trigonal Re3Mo9Zr4Y2 (P-3m1) by GGA-PBE => cell volume per atom 19 A^3/atom
CdSO4 (I41/amd) by r²SCAN => magnetic moment 0.0 Bohr magnetons per atom
trigonal AlSrLiF6 (P-31c) by an estimate of Eu²⁺'s light (r2SCAN+U ΔSCF and a learned potential's force constants) => estimated ΔE_Stokes(Eu²⁺) 0.15 eV, estimated Eu(II) PL linewidth at T = 300 K 154 meV
hexagonal Pd3Ru3ScP4 (P-6) by r²SCAN => formation energy from the elements -0.7 eV/atom
SrCu (Pnma) by r²SCAN => density 4.44 g/cm3, E_hull (compound itself excluded from the hull) 41 meV/atom, E_coh 2.88 eV/atom, total DOS at the Fermi energy 0.54 per eV per atom
orthorhombic As2O5, As-site Ge by r2SCAN, against HSE06's band edges => acceptor ionisation energy (EA − EV) 1.54 eV, depth ΔE of the deepest defect level from the closer of Ec and Ev 1.54 eV, classical energy barrier to non-radiative capture at the defect 0.17 eV
As-doped Al9Ga27N36 by HSE06 level and multiphonon plus radiative capture, with detailed balance => temperature of the DLTS peak maximum 357 K
orthorhombic TlTeF5 (Pnma) by r²SCAN => cell volume per atom 18 A^3/atom; vs lab value: volume 17.93 Å³/atom (diffraction)
tetragonal Ru4LaCsAs4 (001) surface (P4/mmm) by GGA-PBE => γ_surf 0.2 J/m2
cubic Mg2Th (Fd-3m) by GGA-PBE => cell volume per atom 26 A^3/atom; vs lab value: volume 26.23 Å³/atom (diffraction)
GaAs doped to 10^16.3 cm⁻³ with zinc and grown at 850 °C with the anion chemical potential a fraction 0.3 of the way from the anion-poor to the anion-rich limit by VASP (PBEsol) => log10 of the hole concentration in cm⁻³ 16.68, log10 of the compensating charge density in cm⁻³ 12.56, log10 of the solubility limit in cm⁻³ 20.49, dopant supersaturation -1.39 eV
monoclinic WNb3TiSb4 (Cm) by GGA-PBE => density 8.73 g/cm3, E_hull (compound itself excluded from the hull) 76 meV/atom, E_coh 5.28 eV/atom, total DOS at the Fermi energy 0.46 per eV per atom
orthorhombic Sn2RhY (Cmcm) by r²SCAN => formation energy from the elements -0.8 eV/atom
cubic RhLaSi (P213) by r²SCAN => formation energy from the elements -1.1 eV/atom
A-site-ordered perovskite Co2LaBaO6 by r2SCAN+U => formation energy from the elements -2.2 eV/atom
tetragonal AlLaN2 (I-42d) by r2SCAN+rVV10 => calculated smallest valence-to-conduction band separation at the same k-point 2.69 eV